Calculated properties

When AgGa3Sn (space group P21/m) is calculated with r2SCAN meta-GGA, the atomic volume is 20.6 Å3/atom.
We ran r²SCAN+rVV10 on C8H8CdN4S2 (space group C2/c) and found that its atomic volume is 11.8 Å3/atom. In the lab, it shows a volume of 12.18 Å³/atom (150 K, diffraction).
When Cr1 K1 Te3 Zn1 (space group P2_1/m) is calculated with r²SCAN+rVV10, the atomic volume is 29.5 Å3/atom.
When Ba3 Cu1 Zn3 (space group C2/m) is calculated with r2SCAN meta-GGA, the atomic volume is 30.8 Å3/atom.
When Os1 Ta6 V1 (space group I4/mmm) is calculated with r2SCAN meta-GGA, the atomic volume is 16.9 Å3/atom.
We ran r2SCAN meta-GGA on Al2 Au4 Ba3 Zn2 (space group P-3m1) and found that its atomic volume is 27.1 Å3/atom.
When RaCuFeCmO5 (space group P4mm) is calculated with r²SCAN+U, the atomic volume is 13.6 Å3/atom.
We ran r2SCAN meta-GGA on Ga1 O6 Sc3 (space group R-3) and found that its atomic volume is 11.4 Å3/atom.